DFT results

At the DFT (LDA) level, hexagonal ordered Hf<sub>0.25</sub>Ti<sub>0.75</sub>B<sub>2</sub> (space group P6/mmm, hexagonal) shows a mean density of states in a window of roughly ±0.4 eV centred on E<sub>F</sub> of 0.124 states/eV per atom and a TiB<sub>2</sub>–HfB<sub>2</sub> mixing energy (P6/mmm endmembers as reference) of 22.45 meV/atom. According to DFT-r2SCAN, bcc molybdenum has a mean density of states in a window of roughly ±0.4 eV centred on E<sub>F</sub> of 0.580 states/eV per atom. According to SCAN, cubic chromium (space group Im-3m, cubic) (remark: doubtful) has a mean density of states in a window of roughly ±0.4 eV centred on E<sub>F</sub> of 0.638 states/eV per atom. At the DFT (LDA) level, rhombohedral ZnBa (space group R-3m, rhombohedral) shows a mean density of states in a window of roughly ±0.4 eV centred on E<sub>F</sub> of 0.805 states/eV per atom. At the DFT-PBEsol level, cubic ordered Ta<sub>0.25</sub>Nb<sub>0.75</sub> (space group Fm-3m, cubic) shows a mean density of states in a window of roughly ±0.4 eV centred on E<sub>F</sub> of 1.331 states/eV per atom, a maximum zone-centre phonon frequency ω<sub>max</sub> of the modelled cell of 213.3 1/cm and an alloy formation energy referenced to the Im-3m phases of niobium and tantalum of 0.035 meV/atom. At the DFT-PBE level, tetragonal ordered Al<sub>0.25</sub>In<sub>0.75</sub> (space group I4/mmm, tetragonal) shows a mean density of states in a window of roughly ±0.4 eV centred on E<sub>F</sub> of 0.430 states/eV per atom. At the DFT-PBEsol level, L12 Cu<sub>3</sub>Al (space group Pm-3m, cubic) shows a mean density of states in a window of roughly ±0.4 eV centred on E<sub>F</sub> of 0.298 states/eV per atom, an isotropic shear modulus μ (Hill approximation) of 52.81 GPa, a Young's modulus E in the Hill approximation of 141.8 GPa, a maximum zone-centre phonon frequency ω<sub>max</sub> of the modelled cell of 302.5 1/cm, an alloy formation energy referenced to the Fm-3m phases of copper and aluminum of -190.0 meV/atom and a ν<sub>VRH</sub> of 0.342. As measured, Cu3Al (bcc, Im-3m) has a Young's modulus of 81.4 GPa (polycrystal, 873 K). According to DFT-PBEsol, B2 AgMg has a mean density of states in a window of roughly ±0.4 eV centred on E<sub>F</sub> of 0.282 states/eV per atom, an isotropic shear modulus μ (Hill approximation) of 31.64 GPa, a Young's modulus E in the Hill approximation of 83.02 GPa, an elastic tensor component C<sub>11</sub> of 91.01 GPa, an elastic tensor component C<sub>12</sub> of 64.83 GPa and an elastic tensor component C<sub>44</sub> of 56.31 GPa. As measured, it has a C11 of 84 GPa (B2, single crystal, 298 K), a C12 of 56.4 GPa (at 300 K, by ultrasonic pulse-echo, on a single crystal) and a C44 of 49.4 GPa (beta', single crystal, 200 K). At the DFT-PBE level, Rh (space group Fm-3m) shows a mean density of states in a window of roughly ±0.4 eV centred on E<sub>F</sub> of 1.363 states/eV per atom. At the LAK level, AgPt (space group P4/mmm) shows a mean density of states in a window of roughly ±0.4 eV centred on E<sub>F</sub> of 0.548 states/eV per atom. According to DFT (LDA), Pt (space group Fm-3m) has a mean density of states in a window of roughly ±0.4 eV centred on E<sub>F</sub> of 1.495 states/eV per atom. At the DFT-PBE level, rock-salt zirconium carbide shows a mean density of states in a window of roughly ±0.4 eV centred on E<sub>F</sub> of 0.156 states/eV per atom. At the DFT-PBE level, Hf (space group Fm-3m) shows a mean density of states in a window of roughly ±0.4 eV centred on E<sub>F</sub> of 1.467 states/eV per atom. At the DFT-PBE level, fcc copper shows a mean density of states in a window of roughly ±0.4 eV centred on E<sub>F</sub> of 0.337 states/eV per atom. According to LAK, orthorhombic CdMg<sub>2</sub> (space group Cmcm, orthorhombic) has a mean density of states in a window of roughly ±0.4 eV centred on E<sub>F</sub> of 0.252 states/eV per atom. According to DFT-PBEsol, LaYRu6B4 (space group P6/mmm) has a mean density of states in a window of roughly ±0.4 eV centred on E<sub>F</sub> of 0.728 states/eV per atom and an YRu<sub>3</sub>B<sub>2</sub>–LaRu<sub>3</sub>B<sub>2</sub> mixing energy (P6/mmm endmembers as reference) of 10.61 meV/atom.